Simulation summary

Compound, Symmetry, Case, Theory, Remark, Result, expt.
NiAl, -, "film with its surfaces parallel to the (001) planes, about 10 Å thick (on the ordered crystal's own axes)", PBE, -, lattice parameter a 2.737 Å; lattice constant b 3.619 Å; avg. NN distance r_NN 2.444 Å; vertical distance between the top and bottom atoms 8.422 Å, -
rutile TiO2, P42/mnm, "(001) surface, 14.6 Å film", HSE06, -, electron affinity (EA) 3.11 eV, "TiO2 (rutile, P42/mnm): electron affinity = 3.9 eV (approximate)"
GaSb, -, "film with its surfaces parallel to the (110) planes, about 9 Å thick, with Bi for the outermost Sb", LDA, -, computed E_g (direct) 0.686 eV, -
cubic perovskite BaSnO3, -, -, PBEsol, -, volume 14.1 Å3/atom, volume = 13.87 Å³/atom (diffraction)
Sc2Te3, R-3m, "ultrathin sheet, 3 layers", HSE06, -, VBM depth below vacuum 5.53 eV, -
(110)-oriented zinc-blende InBi surface, -, 9.7 Å film, RPBE, -, computed E_g (direct) 0.194 eV, -
YAlGaN3, Cc, -, PBEsol, -, mean separation ⟨d⟩ between aluminum and its 4 closest neighbors 1.892 Å; mean separation ⟨d⟩ between gallium and its 4 closest neighbors 1.954 Å, -
Mo3Se2S4, P1, -, SevenNet-l3i5+D3(BJ) (machine-learned potential), -, E_f -0.90 eV atom⁻¹, -
InGa3B2P6, C2, -, r2SCAN, -, volume 17.7 Å3/atom, -
(110)-oriented NaTl surface, Pm-3m, 13.6 Å film, PBE+D3(BJ), -, DOS near E_F (about ±0.2 eV) 0.587 states/eV per atom, -
TiVMn2B2, Fmm2, -, SevenNet-l3i5 (machine-learned potential), -, energy relative to the composition-weighted average of VMnB and TiMnB in their Fmmm forms -55.67 meV/atom, -
(100)-oriented alpha-CdSO4 surface, Pmn21, 9.8 Å film, LDA, -, computed E_g (direct) 3.123 eV, -
hexagonal WO3, P6/mmm, "neutral O vacancy (site 2 of 2), 24-atom cell", PBEsol, -, average outward movement of the atoms coordinating the defect site 0.111 Å; maximum change in position of a host atom 0.111 Å, -
ordered Mg0.5Zn0.5F2, I41md, -, r²SCAN+D4, -, average ε_∞ 2.174; isotropically averaged refractive index n(λ → ∞) 1.474; birefringence (n_e − n_o) 0.021, "Mg0.5Zn0.5F2 (phase not stated): refractive index = 1.41 (at 589 nm, greatest principal value)"
(101)-oriented CuO surface, P42/mmc, 5.1 Å film, PBEsol, -, DOS near E_F (about ±0.2 eV) 0.695 states/eV per atom, -
zinc-blende BP, F-43m, "neutral P-on-B antisite, 54-atom cell, P-rich", PBEsol, doubtful, ΔE_f 2.38 eV, -
CoNi2Cu3, P3m1, -, PBEsol, -, lattice parameter a 2.475 Å; cell parameter along the c axis 12.23 Å, -
ZnTe, F-43m, "(110) surface, 4.3 Å film", PBEsol, -, VBM depth below vacuum 5.36 eV, ionisation energy = 5.75 eV ((110) face)
ordered MgI1.25Br0.75, Cm, -, PBE0@PBE, -, computed bandgap energy 5.37 eV, -
(110)-oriented body-centered cubic W surface, -, 11.2 Å film, WC, -, DOS near E_F (about ±0.2 eV) 0.708 states/eV per atom, -
ZrSSe, C2/m, "neutral Zr interstitial, 36-atom cell, from the pure elements", r²SCAN+D3(BJ), -, ΔE_f -1.83 eV, -
L10 NiFe, -, -, PBE, -, magnetic moment per atom 1.59 μB per atom, "NiFe (alloy, Fm-3m): saturation moment per atom = 1.64 μB (magnetic induction)"
CeNiAs, P63/mmc, -, r2SCAN, -, highest spin magnetic moment among all atomic sites 0.802 μB, -
Co2HfSi2, I4/mmm, -, PBEsol, -, DOS near E_F (about ±0.2 eV) 0.505 states/eV per atom, -